Computed values

ilmenite sodium metaantimonate (R-3, #148) by r2SCAN meta-GGA -> cell volume per atom 13 A^3/atom; vs experiment: volume 12.92 Å³/atom (diffraction)
PrScSi (I4/mmm, #139), no spin by GGA-PBE -> crystal density 4.78 g/cm^3, electronic density of states at the Fermi level N(EF) 1.59 per eV per atom
CeMg2Si2 (P4/mmm, #123) by GGA-PBE -> E_f -0.4 eV atom⁻¹
NiReF6 (I4/m, #87) by PBE+U -> computed direct band gap 1.77 eV
BaGa2Se4 (I422, #97) by r2SCAN meta-GGA -> magnetic moment per atom 0.0 μB per atom
YBiV2O8 (I-4m2, #119) by r2SCAN meta-GGA -> E_f -2.7 eV atom⁻¹
LiLuSe2 (I41/amd, #141) by HSE06 hybrid DFT -> E_f -1.8 eV atom⁻¹
YCu4In (F-43m) by r2SCAN meta-GGA -> crystal density 8.22 g/cm^3, ΔE vs. competing phases -28 meV/atom, E_coh 3.99 eV atom⁻¹, electronic density of states at the Fermi level N(EF) 0.04 per eV per atom
YHTe (P-6m2, #187) by GW (G0W0 from r2SCAN) -> computed energy gap 2.6 eV
Ag2BiTeI3 (Amm2, #38) by r2SCAN+rVV10 -> E_f -0.3 eV atom⁻¹
FeCo2Ir5 (Immm, #71) by r2SCAN meta-GGA -> maximum on-site magnetic moment 3.16 μ_B, saturation magnetic polarisation Js 0.00 T, magnitude of the spin polarization at the Fermi level 0.0 %, energy change from FM to the most stable non-FM ordering -79.1 meV per magnetic atom
LaRhTe (R3m, #160) by r2SCAN meta-GGA -> density-of-states ratio g(EF)/⟨g(E)⟩ (average taken on the emptier side) 0.25, average electronic DOS on the emptier side of EF 0.53 per eV per atom